Computed values

formula; space group; case; experiment; method; remark; result
La3RuTe2; I4/mmm; K substituting for La (6-fold site), 1 in 15; -; r2SCAN; -; substitution energy 1.61 eV
tetragonal Ca2ZnGa7; P-4m2; V_Ca^0, 30-atom supercell, referenced to the pure elements; -; r²SCAN+SOC; doubtful: it includes the strain energy of another functional's geometry; formation energy 2.67 eV
monoclinic V3B4; C2/m; -; V3B4 (Immm): volume 8.62 Å³/atom (295 K, diffraction); r2SCAN; -; volume 8.4 Å³/atom
orthorhombic La3PdGe3; Imm2; V_Pd^0, 35-atom supercell, referenced to the pure elements; -; r2SCAN; -; formation energy 1.73 eV
AuNi3Sn3; Cm; -; -; HSE06; -; calculated band gap 0.00 eV
η-Ti3N2; R-3m; O_N, 1 in every 14 substituted; -; PBEsol; -; substitution energy -1.34 eV
In2Al3BAs6; Cm; neutral Al-on-In antisite (site 2 of 2), 36-atom cell; -; r²SCAN+D3(BJ); -; "calculated widest gap near the Fermi level 0.794 eV; calculated gap between filled and empty levels 0.794 eV"
monoclinic Au3Cu2; C2/m; (0 0 1) surface, thickness t = 8.9 Å; -; BEEF-vdW; doubtful: the k-mesh, or the interpolation on it, may be too coarse; work function 5.08 eV
orthorhombic AgCu2PS4; Pmn21; Ni_Ag, 1 in every 4 substituted; -; PBEsol; -; "net spin moment of the cell 1 μB; largest spin moment on one atom 0.526 μB"
tetragonal RbClF; I4/mmm; V_Rb^0, simulation box of 30 atoms; -; PBEsol; -; "net spin moment of the cell 1 μB; largest spin moment on one atom 0.071 μB"
ZnIn2; Fm-3m; Sn substituting for In, 1 in 16; -; optPBE-vdW; doubtful: it includes the strain energy of another functional's geometry; substitution energy 0.09 eV
rhombohedral SrCu3; R-3m; (11-20) surface, thickness t = 8.3 Å; -; N12-SX; -; work function 3.09 eV
trigonal TaW3S5Se3; P3m1; V_W^0 (site 3 of 3), simulation box of 36 atoms; -; optB88-vdW; -; density of states within about 0.4 eV of the Fermi level 0.365 states/eV per atom
tetragonal MgLaPdSi2; I-4m2; As_Si, 1 in every 10 substituted; -; r²SCAN+SOC; -; density of states within about 0.4 eV of the Fermi level 0.241 states/eV per atom
Ba2AuP; -; (110) film, ~8 Å thick, indexed on the ordered crystal's axes, outermost P replaced by As; -; HSE06; -; electron affinity 2.51 eV
tetragonal Rb2PdI2Br4; I4/mmm; -; -; LDA; -; "calculated widest gap near the Fermi level 0.423 eV; calculated gap between filled and empty levels 0.423 eV"